Compound, Symmetry, Case, Theory, Cell volume per atom [Å^3/atom], measured
trigonal InBN₂, P3m1, -, WC, 10.4, -
WCl6, Im-3m, -, rev-vdW-DF2, 34.5, WCl6 (R-3): volume = 25.50 Å³/atom (diffraction)
trigonal MgCdZnS₃, P3m1, -, r2SCAN meta-GGA, 22.5, -
trigonal CdHgSTe, P3m1, +1% strain applied along the [0001] axis, PBE+D3(BJ), 30.2, -
MoAl2, I4/mmm, -, PET-OMat-S (machine-learned potential), 15.4, -
orthorhombic HfGeTe₄, Cmc2₁, ε_biax = +0.75% in the (010) plane, PBE+D3(BJ), 28.2, "unstrained HfGeTe4 (Cmc21): volume = 29.03 Å³/atom (290 K, diffraction)"
monoclinic Cs₃KAg₂Bi₂, Pm, -, DFT (PBE), 44.0, -
tetragonal Ti₅Co₁₁, P4mm, -, DFT (PBEsol), 11.5, -
CdPtCl6, R-3, -, DFT (PBEsol), 22.3, -
L12 TiCo3, Pm-3m, -, DFT (PBEsol), 11.2, volume = 11.80 Å³/atom (diffraction)
orthorhombic CaSO₄ (anhydrous calcium sulfate), Cmcm, -, DFT (PBEsol), 13.8, volume = 12.73 Å³/atom (diffraction)
tetragonal Ti₂NbN₃, I4/mmm, -, DFT (PBEsol), 9.7, -
trigonal Pr₂O₃ (dipraseodymium trioxide), P3̄m1, -, LAK, 15.8, Pr2O3 (P321): volume = 15.40 Å³/atom (diffraction)
cubic perovskite barium zirconium oxide, -, at 3 GPa, PET-OMat-S (machine-learned potential), 14.9, BaZrO3 (Pm-3m) at ambient pressure: volume = 14.73 Å³/atom (diffraction)
rhombohedral Ga₂Al₂AsSb₃, R3m, ε_biax = -0.5% in the (0001) plane, MACE-MPA-0 (machine-learned potential), 28.2, -
tetragonal Cu₂Cd₂N, P4/mmm, -, DFT-LDA, 14.8, -